First-principles data

Within r2SCAN+U, thortveitite-type Mg2As2O7 is found to have a calculated bandgap energy of 4.31 eV.
Within r2SCAN+rVV10, Bi2Cs3Cl6F3 [P-3m1] is found to have an E_form of -2.13 eV/atom.
the lutetium scandium telluride Lu3ScTe6 [C2/m] was studied in r2SCAN+rVV10, where its cell volume per atom equals 32.0 Å3/atom.
BeB2S4 [P-42m] was studied in HSEsol, where its calculated Eg^dir equals 2.57 eV, its volumetric mass density equals 2.79 g cm⁻³ and its energy above the convex hull of competing phases equals 62 meV per atom.
Within DFT (r2SCAN), intermetallic Zr2NbAl [P42/mmc] is found to have a magnetic moment of 0.12 Bohr magnetons per atom.
the lead selenide PbSe [P63/mmc] was studied in hybrid DFT (HSE06), where its calculated bandgap energy equals 0.39 eV. Experimentally, PbSe (phase not stated) has a band gap of 0.27 eV (300 K, direct, at L point).
Within DFT (r2SCAN), the zirconium lead carbide Zr2PbC [P63/mmc] is found to have an E_form of -0.80 eV/atom.
OsNCl4 [Cmc21] was studied in DFT (r2SCAN), where its E_form equals -0.32 eV/atom.
Within hybrid DFT (HSE06), the copper gallium aluminum telluride Cu2GaAlTe4 [I-4] is found to have a calculated bandgap energy of 1.59 eV. In the lab, Cu2GaAlTe4 (alloy, I-42d) shows a band gap of 1.65 eV (film, optical absorption).
Y2SeS2 [Fddd] was studied in DFT (r2SCAN), where its cell volume per atom equals 27.1 Å3/atom.
intermetallic Cs3Bi [Fm-3m] was studied in r2SCAN+rVV10, where its E_form equals -0.54 eV/atom.
Ta4GaP4Te4 [F-43m] was studied in DFT-PBE, where its E_form equals -0.28 eV/atom.